Computed values

Q: What does r2SCAN give for Ga4AlP2As3 [Imm2] (+2.4% biaxial strain in the (010) plane)?
A: The mean atomic volume is 23 Å3/atom.

Q: What does mBEEF give for InN [P42/mnm]?
A: The mean atomic volume is 16 Å3/atom.
Experimentally, InN (P63mc) has a volume of 15.39 Å³/atom (diffraction).

Q: What does r2SCAN give for rhombohedral Ca4P2ClI [R-3m]?
A: The mean atomic volume is 28 Å3/atom.

Q: What does r2SCAN give for tetragonal Sr2RhCoSi2 [P-4m2]?
A: The mean atomic volume is 24 Å3/atom.

Q: What does CHGNet 0.3.0 (machine-learned potential) give for In2PAs [P-4m2]?
A: The mean atomic volume is 28 Å3/atom.

Q: What does PBEsol give for tetragonal Nb5W4 [I4/mmm] (-0.5% biaxial strain in the (001) plane)?
A: The mean atomic volume is 16 Å3/atom.

Task: estimate the HSE06 result for tetragonal CdZn4O5 [I4/mmm].
Answer: mean atomic volume 11 Å3/atom

Task: estimate the vdW-DF-cx result for hexagonal WRh3 [P63/mmc].
Answer: mean atomic volume 14 Å3/atom
In experiments on it, the volume is 14.00 Å³/atom (diffraction).

Q: What does r2SCAN give for ramsdellite titania [Pnma] (+3% uniaxial strain along [010])?
A: The mean atomic volume is 12 Å3/atom.
Experimentally, unstrained TiO2 (Pnma) has a volume of 11.43 Å³/atom (diffraction).

Task: estimate the PET-OMat-S (machine-learned potential) result for orthorhombic Cr5Fe [Cmmm].
Answer: mean atomic volume 11 Å3/atom

Q: What does MACE-MPA-0 (machine-learned potential) give for tetragonal Ir3Co [I4/mmm] (+1% uniaxial strain along [001])?
A: The mean atomic volume is 14 Å3/atom.

Task: estimate the PBEsol result for rhombohedral Fe3Sn2 [R-3m] (at 6 GPa).
Answer: mean atomic volume 15 Å3/atom

Q: What does r2SCAN give for orthorhombic CoPtNi3Al3 [Amm2] (+1.5% biaxial strain in the (010) plane)?
A: The mean atomic volume is 12 Å3/atom.

Task: estimate the r2SCAN result for Ni2Cu4In7Sn [Pm].
Answer: mean atomic volume 19 Å3/atom

Task: estimate the r2SCAN result for rhombohedral Na2MnTeO6 [R3] (spins alternating (10-10) planes).
Answer: mean atomic volume 12 Å3/atom

Q: What does PET-OMAD-S (machine-learned potential) give for hexagonal InPbSb [P63mc]?
A: The mean atomic volume is 31 Å3/atom.